(C4H4N2)(C6H2O4Cl2) (P-1): theory against experiment

Volume. Calculations give 11.49 Å³/atom with r2SCAN+D3(BJ), 12.03 Å³/atom with HSE06+D3, 11.53 Å³/atom with rVV10, 11.58 Å³/atom with r2SCAN+D4, 11.91 Å³/atom with HSE06+D3(BJ) and 11.28 Å³/atom with r2SCAN+rVV10. Experiment gives 12.24 Å³/atom (250 K, diffraction) and 11.90 Å³/atom (150 K, diffraction).